## ordered Ga₀.₈Al₀.₂Sb (R3m), (112̄0) facet, 8.7 Å film
r2SCAN+D3(BJ)+SOC results
remark: doubtful: it includes the strain energy of another functional's geometry
surface energy: 0.7 J/m²

## PbCdNa₂ (F4̄3m), bismuth atom occupying a cadmium lattice site (Bi_Cd), 1 in 8
r2SCAN meta-GGA results
substitution energy: 0.4 eV

## Ga₂InScO₆ (R3), zinc atom occupying a gallium lattice site (Zn_Ga) (site 2 of 2), 25% Zn
mBJ results
net spin moment of the cell: 0.999 μB
largest spin moment on one atom: 0.148 μB

## CuLa₄LiO₈ (Cmmm)
DFT-LDA results
lattice constant a: 5.177 Å
lattice constant b: 12.99 Å
lattice constant c: 5.170 Å
measured: a = 5.251, b = 13.154, c = 5.252 Å (diffraction, on the paper's own axes)